First-principles data

PBEsol gives the (1 0 0) orthorhombic Cd5S2Te3 surface (space group Imm2) (film thickness 4.4 Å) an EA of 3.55 eV. r2SCAN+D3(BJ) gives a neutral Ge vacancy (site 2 of 2) in Rb3KZn2Ge2 (space group Pm) (32-atom cell) (remark: doubtful: the moment doesn't fit the electron count, so bands are partly filled on this k-mesh) a net magnetic moment of the simulation cell (spin only) of 1.75 Bohr magnetons and a largest local magnetic moment (spin contribution) of 0.064 Bohr magnetons. r²SCAN gives the (1 0 0) orthorhombic CdCa2AsSb surface (space group Cmc2_1) (film thickness 8.8 Å) a VBM depth below vacuum of 3.78 eV. r²SCAN gives Cd substituting for W in hP12-WB2 (space group P63/mmc) (1 in 16) a substitutional energy of 4.17 eV. HSE06 gives a (110) slab of Sc5GeS4 (~12 Å thick ({210} of the parent cubic lattice), outermost Sc replaced by In) a workfunction of 4.29 eV. HSE06 gives MgHgZn2Te3Se (space group P1) a cell volume per atom of 30.0 Å^3/atom. r²SCAN predicts that the (1 0 0) tetragonal GaRhLa surface (space group P4/nmm) (film thickness 10.7 Å) has a workfunction of 3.20 eV. HSE12s+SOC predicts that the (1 0 0) orthorhombic HgCdOSe surface (space group Pca2_1) (film thickness 16.7 Å) has a calculated Eg (direct) of 0.906 eV. r²SCAN gives monoclinic Ga2SSeTe (space group Cc) a lattice parameter a of 11.81 Å, a b lattice parameter of 6.961 Å, a c of 7.679 Å, a D_calc of 4.651 g cm⁻³, an average nearest-neighbor distance of 2.349 Å and a lattice parameter β (conventional cell) of 121.2 degrees. LDA predicts that S substituting for P in Rh4SiP (space group R-3m) (1 in 4) (remark: doubtful: it includes the strain energy of another functional's geometry) has a substitutional energy of 0.76 eV. HSE06 predicts that tetragonal MoRb2Cl4Br2 (space group I4/mmm) has a D_calc of 3.307 g cm⁻³, an average nearest-neighbor distance of 2.690 Å, a lattice parameter a of 7.241 Å, a c of 10.89 Å and a mean Rb–neighbor distance (12 nearest neighbors) of 3.702 Å. PET-OMat-S (machine-learned potential) gives monoclinic SnBa5S6 (space group C2/m) an E_f of -1.79 eV atom⁻¹. LDA predicts that Ti2Ni3 (space group Cmcm) has a density of states within about 0.2 eV of the Fermi energy of 0.738 states/eV per atom. HISS predicts that a (0001) slab of In3Ir2 (approximately 11 Å thick, with Zn on the outermost In sites) has a calculated energy gap of 0.00 eV. r²SCAN predicts that the (100) surface of Fe2PtNi (space group I-4m2) (7.3 Å film) (remark: doubtful: it includes the strain energy of another functional's geometry) has a specific surface energy of 2.31 J m⁻². Stillinger-Weber (force field) gives trigonal Zn6Se5Te (space group P31m) (remark: without LO-TO splitting) a highest-frequency Γ mode without LO–TO splitting of 331 1/cm. PET-OMAD-S (machine-learned potential) predicts that tetragonal BiSc3Te2 (space group I4/mmm) has a minimum optical phonon frequency ω_min at the Γ point (imaginary modes negative) of 49.01 1/cm. HSE06 gives a neutral N self-interstitial (N_{i}) in rhombohedral thorium(IV) nitride (space group R-3m) (28-atom simulation cell) a calculated max. energy gap near EF of 1.683 eV, a calculated HOMO-LUMO gap of 0.348 eV, a net magnetic moment of the simulation cell (spin only) of 1 Bohr magnetons and a largest local magnetic moment (spin contribution) of 0.240 Bohr magnetons. As measured, undoped Th3N4 (R-3m) has a band gap of 1.7 eV. HSE06 predicts that the (1 0 1) tetragonal Co2Fe6N surface (space group I4/mmm) (film thickness 12.3 Å) (remark: doubtful: it includes the strain energy of another functional's geometry) has a specific surface energy of 2.10 J m⁻². PBEsol predicts that the (1 1 0) tetragonal Ag4LaBa3 surface (space group P4/mmm) (film thickness 11.1 Å) has a workfunction of 2.43 eV. PBEsol predicts that Mn incorporated on the Ru sublattice (MnRu) (site 4 of 4) in hexagonal RhRu7 (space group P-6m2) (14.3% Mn-doped) has a density of states within about 0.4 eV of the Fermi energy of 0.936 states/eV per atom. r²SCAN predicts that a neutral Cr-on-W antisite (CrW) in trigonal WTiCrN3 (space group P3m1) (24 atoms per supercell, pure elements as reference) (remark: doubtful: the cells may be in different spin or electronic states, so their differences needn't come from the stated change) has an E_f of -1.04 eV. HSE06 predicts that cubic BiInRbCsI6 (space group F-43m) has an E_f of -1.05 eV atom⁻¹. HSE06 gives Zn substituting for Al (6-fold site) in a sheet of Al2S3 (1 in 8) (remark: doubtful) a VBM depth below vacuum of 6.84 eV.